hexagonal TaWB4 (P-6m2) / PET-OMat-S (machine-learned potential) / average volume per atom: 9.5 Å3/atom
cubic lead selenide (PbSe) (Fm-3m), fixed SnSe cell / DFT-LDA / calculated energy band gap: 0.00 eV; vs expt.: unstrained PbSe (Fm-3m): band gap 0.27 eV (powder, diffuse reflectance)
HfTiN2 (P-6m2) / DFT-LDA / D_calc: 10.40 g/cc / average distance from each atom to its closest neighbor: 2.151 angstrom / lattice parameter a: 3.007 angstrom / length of lattice vector c: 5.186 angstrom / mean Ti-site bond distance (CN = 6): 2.136 angstrom
hcp nickel (P63/mmc) / PW91 / average DOS within approximately ±0.2 eV of the Fermi level: 2.067 states/eV per atom / spin polarisation near the Fermi level: -83.19 % / maximum spin magnetic moment on a single atom: 0.659 μ_B; vs expt.: Ni (fcc, Fm-3m): ordered moment 0.6 μB (for Ni, 0 K, neutron diffraction)
rhombohedral antimony, uniaxial [0001] strain of +0.75% / GGA-PBE / average volume per atom: 31.9 Å3/atom; vs expt.: unstrained Sb (R-3m): volume 30.21 Å³/atom (299 K, diffraction)
tetragonal KYTi2O6 (I-42m) / MACE-MPA-0+D3(BJ) (machine-learned potential) / average volume per atom: 11.4 Å3/atom
tetragonal SrFe2ZrO6 (P4/mmm), at a pressure of 6 GPa / DFT-LDA / calculated energy band gap: 0.00 eV
Li2SrSnS4 (I-42m), at 3 GPa / PET-OMat-S (machine-learned potential) / average volume per atom: 21.2 Å3/atom; vs expt.: Li2SrSnS4 (I-42m) at ambient pressure: volume 21.94 Å³/atom (296 K, diffraction)
cubic MnPtAgGe (F-43m) / GGA-PBEsol / lattice parameter a: 6.258 angstrom / D_calc: 11.67 g/cc / average distance from each atom to its closest neighbor: 2.710 angstrom
rhombohedral MgY4ScRu2 (R-3m) / PET-OMat-S (machine-learned potential) / G_Hill: 11.41 GPa / Young's modulus (Voigt–Reuss–Hill average): 32.44 GPa / elastic modulus C11: 83.57 GPa / elastic modulus C12: 61.14 GPa / elastic modulus C13: 61.15 GPa / elastic modulus C33: 85.85 GPa
orthorhombic BaPbZr2O6 (Amm2) / GGA-PBE / orientationally averaged effective hole mass (harmonic average): 1.661 m_e
trigonal PtMoSe4 (P3m1) / GGA-PBEsol (remark: doubtful) / average DOS within approximately ±0.2 eV of the Fermi level: 0.232 states/eV per atom
tetragonal ZnBa2Ca2Pd3O8 (P4/mmm) / GGA-PBEsol / average DOS within approximately ±0.4 eV of the Fermi level: 0.230 states/eV per atom
fergusonite YNbO4 (C2/c), +0.75% uniaxial strain along [001] / SevenNet-0 (machine-learned potential) / average volume per atom: 12.8 Å3/atom; vs expt.: unstrained YNbO4 (C2/c): volume 12.36 Å³/atom (diffraction)
2H-tungsten ditelluride (P63/mmc), (0001)-plane biaxial strain: +2.4% / GW (G0W0@PBEsol) / calculated energy band gap: 0.88 eV; vs expt.: WTe2 (1T', 6-layer polytype): band gap 0.06 eV (quantum spin Hall monolayer on bilayer graphene/6H-SiC, ARPES)
orthorhombic WMo3Te8 (Imm2), at a pressure of 3 GPa / r2SCAN+rVV10 (remark: doubtful) / effective mass of electrons: 0.44 m_e